Simulation summary

With PET-OMat-S (machine-learned potential), we obtain for In2YAlN4 (Pm) a minimum optical phonon frequency ω_min at the Γ point (imaginary modes negative) of 88.89 cm^-1.

Calculations on ceria (CeO2) (Fm-3m) with r2SCAN yield a computed bandgap of 2.26 eV. Experimentally, it has a band gap of 3.2 eV (fluorite, single crystal, UV-visible absorption).

Calculations on CdZnTe2 (P-4m2) (-0.8% uniaxial strain along [001]) with PBE yield a minimum optical phonon frequency ω_min at the Γ point (imaginary modes negative) of 45.13 cm^-1.

With PBEsol, we obtain for ordered Mg0.6Zn0.4Se (Immm) a G_Hill of 37.59 GPa, a Young's modulus E in the Hill approximation of 95.87 GPa, a Poisson's ratio (Voigt–Reuss–Hill average) of 0.275, a speed of sound (longitudinal, polycrystalline) of 4.877 km s⁻¹ and an aggregate shear-wave velocity V_S of 2.716 km s⁻¹.

With PBE, we obtain for zinc blende aluminium phosphide (uniaxial strain ε = +3.6% along [110]) (remark: doubtful: the result may have an error that comes from the set-up or the analysis) an electron band mass of 0.36 m₀.

Calculations on HfNb2N3 (P-3m1) (at 5 GPa) with r2SCAN yield an a-axis lattice constant of 3.123 Å, a c of 7.684 Å, a mass per unit volume of 10.40 g/cc, a mean nearest-neighbour distance of 2.203 Å, a shortest center-to-vertex distance in the Nb coordination polyhedron of 2.203 Å and a longest Nb bond length in the first coordination shell of 2.228 Å.

With PBE, we obtain for GeSi2O6 (C222) (ε_biax = +1.2% in the (001) plane) a volume per atom of 15.0 Å³/atom.

Calculations on Ti2Mo2C3Si (P63/mmc) ((0001) in-plane biaxial strain of -2.4%, no out-of-plane cell relaxation) with PBE yield a computed bandgap of 0.00 eV.

Calculations on BaSrHf2O6 (P4/mmm) with LAK yield a volume per atom of 14.4 Å³/atom.

Calculations on rock salt hafnium mononitride (Fm-3m) with PBE yield a DOS within ~0.2 eV of E_F of 0.315 states/eV per atom and an average v_F of 10.55 10⁵ m/s.

With PBE, we obtain for β-Ca3Al2N4 a volume per atom of 13.6 Å³/atom. As measured, it has a volume of 13.42 Å³/atom (293 K, diffraction).

Calculations on zinc blende aluminium arsenide (F-43m) (ε_biax = -4.5% in the (001) plane) with PBE yield a mass per unit volume of 3.785 g/cc, a mean nearest-neighbour distance of 2.444 Å, a shortest center-to-vertex distance in the As coordination polyhedron of 2.444 Å, a longest As bond length in the first coordination shell of 2.444 Å and a strain component in the direction normal to (001) of 4.091 %. Experiment gives unstrained AlAs (cubic, F-43m) a density of 3.76 g/cm³ (300 K).

With PBE, we obtain for TaNb2AsO10 (P-4) an electron band mass of 0.59 m₀.

Calculations on a two-dimensional structure of Bi4Sb2Te9 (-0.5% equibiaxial in-plane strain) with PBE+D3 (remark: doubtful) yield an E_vac − E_VBM of 5.11 eV.

Calculations on hcp Y (P63/mmc) with PET-OMat-S (machine-learned potential) yield a volume per atom of 32.9 Å³/atom. As measured, it has a volume of 33.18 Å³/atom (diffraction).

With r2SCAN, we obtain for GaBP2 (I212121) a computed bandgap of 1.17 eV.